Simulation summary

Within r2SCAN, CuAcF<sub>6</sub> (C2/m) (P = 10 GPa) is found to have a volume of 11.7 Å³ per atom.

Within PBEsol, Nb7Cu (P4/mmm) (remark: without LO-TO splitting) is found to have a highest zone-center phonon of 249 cm⁻¹.

r-boron nitride (R3m) (P = 1.5 GPa) was studied in LDA, where its volume equals 8.3 Å³ per atom. When BN (F-43m) at ambient pressure is measured, the volume is 5.91 Å³/atom (diffraction).

Within TPSS, L10 FeNi (P4/mmm) (shear strain of +2.4% between the [001] and [100] directions) is found to have a density of states within about 0.2 eV of the Fermi level of 0.604 states/eV per atom, a mean Fermi velocity of 4.751 10⁵ m/s, a spin polarisation near the Fermi level of -43.56 %, a largest spin moment on one atom of 2.633 μB, an energy relative to the unstrained cell of 2.809 meV/atom and a shear stress of 3.386 GPa. In the lab, unstrained Fe0.5Ni0.5 (alloy, Fm-3m) shows an ordered moment of 2.6 μB (for Fe, neutron diffraction and magnetometry).

Within SevenNet-l3i5 (machine-learned potential), Ag<sub>2</sub>Ti (P4/nmm) is found to have a lowest optical phonon at the zone centre (negative if imaginary) of 58.84 cm⁻¹.

Within PBEsol, Al<sub>5</sub>Mg (P-6m2) is found to have a density of states within about 0.2 eV of the Fermi level of 0.432 states/eV per atom, a Drude plasma energy (mean over directions) of 9.560 eV, a Drude plasma energy (in the basal plane) of 9.591 eV, a Drude plasma energy (along c) of 9.498 eV, a resistivity times mean free path, ρλ (mean over directions) of 6.901 10⁻¹⁶ Ω m² and a resistivity times mean free path, ρλ (in the basal plane) of 6.705 10⁻¹⁶ Ω m².

Within PBEsol, BaGa2O4 (P21) is found to have an electron effective mass of 0.36 electron masses.

ordered In<sub>0.5</sub>Al<sub>0.5</sub>Se<sub>0.5</sub>S<sub>0.5</sub> (P3m1) was studied in HSE06+D3, where its highest zone-centre vibration of the computed cell equals 401.4 cm⁻¹.

PtI<sub>2</sub>Br<sub>2</sub> (P2/m) was studied in LDA, where its lowest optical phonon at the zone centre (negative if imaginary) equals 47.04 cm⁻¹.

Zn<sub>4</sub>Ni<sub>3</sub>Hf (I4/mmm) was studied in HSE06, where its formation energy equals -0.03 eV per atom.

Ni<sub>2</sub>FeMgC (P4/mmm) was studied in r2SCAN, where its density of states within about 0.2 eV of the Fermi level equals 0.570 states/eV per atom, its spin polarisation near the Fermi level equals 14.13 % and its largest spin moment on one atom equals 2.393 μB.

Within PET-MAD-S 1.6 (machine-learned potential), MoTi<sub>3</sub>Zr<sub>2</sub>C<sub>6</sub> (P4/mmm) is found to have an elastic constant C44 of 144.3 GPa, a Poisson's ratio (Hill average) of 0.217, a longitudinal speed of sound in a polycrystal of 8.632 km/s, a transverse speed of sound in a polycrystal of 5.187 km/s and an elastic Debye temperature of 762.5 K.